DFT results

Q: What does r²SCAN give for indium fluoride (InF3) (R-3c)?
A: The volume is 14.6 Å³ per atom.
In the lab, InF3 (R-3c) shows a volume of 15.19 Å³/atom (diffraction).